DFT-LDA gives CuZrN2 [R-3m] a net spin moment of 0.0 μB per atom. DFT (PBE) predicts that TiNbCN [R3m, No. 160] has a lattice parameter a of 3.085 Å, a cell length c of 15.25 Å, a ρ$_{calc}$ of 6.611 g/cc and a mean nearest-neighbour distance of 2.165 Å. DFT (PBE) gives Sn2ZrHfO6 [P4/mmm] a ρ$_{calc}$ of 6.946 g/cc, a mean nearest-neighbour distance of 2.250 Å, a lattice parameter a of 4.162 Å, a cell length c of 8.325 Å and an average Sn-site bond length (12 nearest neighbors) of 2.943 Å. HSE06@PBE predicts that Ga$_{3}$P$_{2}$As [Imm2, No. 44] has a theoretical band-gap energy of 2.1 eV. DFT-LDA predicts that ordered Hf$_{0.25}$Ti$_{0.75}$O$_{2}$ [C222, No. 21] (uniaxially strained by +1.2% along [010]) has a lattice parameter a of 5.341 Å, a unit cell dimension b of 9.871 Å, a cell length c of 5.347 Å, a ρ$_{calc}$ of 5.302 g/cc, a mean nearest-neighbour distance of 1.921 Å and a shortest Ti–X distance (X in the first shell) of 1.894 Å. DFT (PBEsol) gives PtCu [P-6m2] (remark: doubtful) a DOS within ~0.2 eV of E$_{F}$ of 0.456 states/eV per atom. PET-OMAD-S (machine-learned potential) predicts that MoPN$_{3}$ [Amm2, No. 38] has a Voigt–Reuss–Hill shear modulus of 62.47 GPa, an isotropic Young's modulus in the Voigt–Reuss–Hill (VRH) scheme of 169.8 GPa, a Poisson's ratio ν$_{H}$ in the Hill approximation of 0.359, an aggregate compressional wave velocity V$_{P}$ of 8.196 km s⁻¹, an aggregate shear-wave velocity V$_{S}$ of 3.842 km s⁻¹ and a θ$_{D}$ from elastic constants of 544.0 K. DFT (PBE) gives TaI$_{4}$ [P4/mcc, No. 124] a V/N of 51 Å³/atom. DFT-LDA gives InVSe$_{4}$ [P2/m, No. 10] (sheared by +4.5% between the [001] and [010] axes) a DOS within ~0.2 eV of E$_{F}$ of 0.576 states/eV per atom and a max. atomic spin moment m$_{s}$ of 0.000 μB. rVV10 predicts that YGe2SbTe5 [P3m1] has a V/N of 32 Å³/atom. DFT (PBEsol) gives CdTe [Fm$\bar{3}$m, No. 225] (lattice fixed to that of MnTe) a DOS within ~0.2 eV of E$_{F}$ of 0.379 states/eV per atom and an average Fermi velocity of 7.261 10⁵ m/s. PET-OMAD-S (machine-learned potential) predicts that body-centered cubic Pd has a V/N of 15 Å³/atom. In the lab, Pd (Fm-3m) shows a volume of 14.71 Å³/atom (diffraction). LAK predicts that cubic BaTiO$_{3}$ [Pm$\bar{3}$m, No. 221] has a theoretical band-gap energy of 2.2 eV. As measured, BaTiO3 (Pm-3m) has a band gap of 3.41 eV (thermal gap from high-temperature equilibrium conductivity (above 600 C), conductivity minimum vs PO2). DFT (PBEsol) predicts that BaNi$_{2}$AsSb [I4mm, No. 107] (uniaxially strained by +4.5% along [001]) has an average transverse strain of -1.381 %. PET-MAD-S 1.6 (machine-learned potential) gives TaGe [F$\bar{4}$3m, No. 216] an elastic modulus C$_{11}$ of 83.29 GPa, an elastic modulus C$_{12}$ of 93.46 GPa and an elastic modulus C$_{44}$ of -20.90 GPa. DFT (PBE) predicts that SnSi$_{6}$C$_{7}$ [R3m, No. 160] (biaxial ε$_{∥}$ = +2%, (11$\bar{2}$0) plane) has a V/N of 12 Å³/atom. DFT (PBEsol) predicts that HfPtSi [Pnma, No. 62] has a V/N of 16 Å³/atom. When it is measured, the volume is 15.91 Å³/atom (diffraction). DFT-LDA predicts that FeS [P4/nmm] (+0.8% biaxial strain in the (001) plane) has a V/N of 15 Å³/atom. Measurements on unstrained FeS (P4/nmm) find a volume of 17.03 Å³/atom (298 K, diffraction). DFT (PBEsol) predicts that Ca$_{3}$AsPO$_{8}$ [R3m, No. 160] has a theoretical band-gap energy of 4.4 eV. DFT (PBEsol) gives HfNb2V3N6 [P3m1] (-1% uniaxial strain along [11-20]) a DOS within ~0.4 eV of E$_{F}$ of 0.385 states/eV per atom. DFT (PBE) predicts that ordered Ga$_{0.8}$Al$_{0.2}$P [Cm, No. 8] (biaxial ε$_{∥}$ = -1%, (001) plane) (remark: doubtful) has a CBM effective mass of 0.33 m₀. DFT (PBEsol) predicts that D022 NbAl$_{3}$ (biaxial ε$_{∥}$ = +2.25%, (001) plane) has a V/N of 16 Å³/atom. SevenNet-l3i5 (machine-learned potential) predicts that Sr2TiSnO6 [P4/mbm] has a V/N of 13 Å³/atom. SevenNet-l3i5+D3(BJ) (machine-learned potential) gives TiC$_{3}$O$_{8}$ [C2, No. 5] an E$_{form}$ of -1.4 eV per atom.